C6H6ClNO2S (Cc): calculated and measured properties

Volume: calculated: r2SCAN+rVV10 11.03 Å³/atom | measured: 11.77 Å³/atom (299 K, diffraction)